| Crystal | Space group | Case | Functional | Remark | Result | experiment |
|---|---|---|---|---|---|---|
| rhombohedral InGaCuO4 | R3m, No. 160 | -1% uniaxial strain parallel to [0001] | PW91 | - | density of states within about 0.2 eV of the Fermi energy 0.270 states/eV per atom; spin polarization ratio near the Fermi energy -89.53 %; largest on-site spin moment 0.604 μB | - |
| MnV | P-6m2 | - | GGA-PBE | doubtful: it includes the strain energy of another functional's geometry | formation enthalpy 0.2 eV atom⁻¹ | - |
| tetragonal ZnFeCoO4 | P4_122, No. 91 | - | PBE+U | - | formation enthalpy -1.6 eV atom⁻¹ | - |
| monoclinic TaNbO5 | P2_1/m, No. 11 | -4.5% biaxial (001) strain at constant perpendicular cell length | GGA-PBEsol | - | mean NN distance 1.870 Å; shortest center-to-vertex distance in the O coordination polyhedron 1.838 Å; longest O–X distance (X = first-shell neighbor) 2.208 Å | - |
| 15R-ZnS | R3m | - | DFT-LDA | - | mean atomic volume 19 A^3/atom | volume 19.85 Å³/atom (15-layer polytype, diffraction) |
| LiPdAl2 | Fm-3m | at 5 GPa | rev-vdW-DF2 | - | elastic stiffness coefficient c44 108.9 GPa; isotropic Poisson ratio (VRH) 0.289; longitudinal sound speed in the polycrystalline material 6.455 km/s; polycrystalline shear wave velocity 3.519 km/s; Debye temperature derived from elastic moduli 490.9 K | - |
| rhombohedral Sc2O3 | R-3c, No. 167 | keeping the In2O3 lattice | HSE06 hybrid DFT | - | calculated lowest direct band-gap energy E_dir 5.847 eV | unstrained Sc2O3 (Ia-3): band gap 6.0 eV (approximate) |
| MoReS3Se | P3m1 | -1.5% biaxial strain in the (0001) plane | PBE+D3(BJ) | - | unit-cell parameter a 3.088 Å; c-axis length 12.50 Å; density 7.355 g/cm3; mean NN distance 2.414 Å; shortest center-to-vertex distance in the S coordination polyhedron 2.361 Å; longest S–X distance (X = first-shell neighbor) 2.389 Å | - |
| tetragonal ordered Ga0.2Al0.8P | I-4m2, No. 119 | -1% equibiaxial strain in (001) | GGA-PBE | without LO-TO splitting | highest optical phonon frequency at Γ 475 cm⁻¹ | - |
| SiWO5 | I4mm | at 10 GPa | r2SCAN meta-GGA | - | calculated lowest direct band-gap energy E_dir 2.227 eV | - |
| VNbO4 | Cmmm | -1.2% uniaxial strain along [100] | GGA-PBEsol | - | unit-cell parameter a 6.490 Å; unit cell dimension b 6.652 Å; c-axis length 2.973 Å; density 5.379 g/cm3; mean NN distance 1.966 Å; shortest center-to-vertex distance in the V coordination polyhedron 1.955 Å | - |
| monoclinic FeCoNb2O8 | Cm, No. 8 | - | PBE+U | - | largest on-site spin moment 4.280 μB | - |
| orthorhombic ScB7N8 | Cmm2, No. 35 | - | SevenNet-0 (machine-learned potential) | doubtful: it includes the strain energy of another functional's geometry | formation enthalpy -1.0 eV atom⁻¹ | - |
| tetragonal BePb4SSe4 | I4mm, No. 107 | at a pressure of 3 GPa | rev-vdW-DF2 | - | unit-cell parameter a 4.179 Å; c-axis length 28.73 Å; density 7.848 g/cm3; mean NN distance 2.625 Å; shortest center-to-vertex distance in the Se coordination polyhedron 2.233 Å; longest Se–X distance (X = first-shell neighbor) 2.964 Å | - |
| rhombohedral PbLaSn2O6 | R32, No. 155 | - | DFT-LDA | - | formation enthalpy -2.0 eV atom⁻¹ | - |
| hexagonal MoReTe4 | P-6m2, No. 187 | - | GGA-PBE | - | net magnetic moment μ 0.1 μB/atom | - |
| beta-Si3N4 | - | - | DFT-LDA | - | m_e* 0.50 m0 | Si3N4 (amorphous): electron mass 0.5 m_e (film, approximate value) |
| InGa2AlSb4 | Pmm2 | -1.6% biaxial strain in the (001) plane | GGA-PBEsol | - | strain energy 3.886 meV/atom; direction-averaged in-plane stress σ_ip (positive for tension) -1.283 GPa | - |
| monoclinic Al4P2AsSb | Cm, No. 8 | +3% axial strain along [010] at fixed cross-section | GGA-PBE | - | mean NN distance 2.450 Å; shortest center-to-vertex distance in the Sb coordination polyhedron 2.630 Å; longest Sb–X distance (X = first-shell neighbor) 2.673 Å | - |
| tetragonal ordered GaP0.5Sb0.5 | P-4m2, No. 115 | - | PET-OMAD-S (machine-learned potential) | - | shear modulus (VRH average) 34.17 GPa; Hill Young's modulus E_H 86.40 GPa; elastic stiffness coefficient c11 115.8 GPa; elastic stiffness coefficient c12 21.92 GPa; elastic stiffness coefficient c13 45.73 GPa; elastic stiffness coefficient c33 91.72 GPa | - |
| monoclinic TiRu3O8 | P2/m, No. 10 | -3% biaxial (001) strain at constant perpendicular cell length | GGA-PBEsol | - | density of states within about 0.4 eV of the Fermi energy 0.599 states/eV per atom; strain energy 38.18 meV/atom; direction-averaged in-plane stress σ_ip (positive for tension) -20.53 GPa | - |
| monoclinic YGa2AlP4 | Pm, No. 6 | - | GGA-PBEsol | - | density 3.481 g/cm3; mean NN distance 2.388 Å; unit-cell parameter a 6.490 Å; unit cell dimension b 3.945 Å; c-axis length 7.068 Å; β (conventional cell) 90.70 degrees | - |
| rhombohedral B5P3Sb2 | R3m, No. 160 | - | PET-OMAD-S (machine-learned potential) | - | B_0 134 GPa | - |
| T1-phase NaNbO3 | - | - | r2SCAN meta-GGA | - | mean atomic volume 12 A^3/atom | NaNbO3 (Pbcm): volume 11.88 Å³/atom (diffraction) |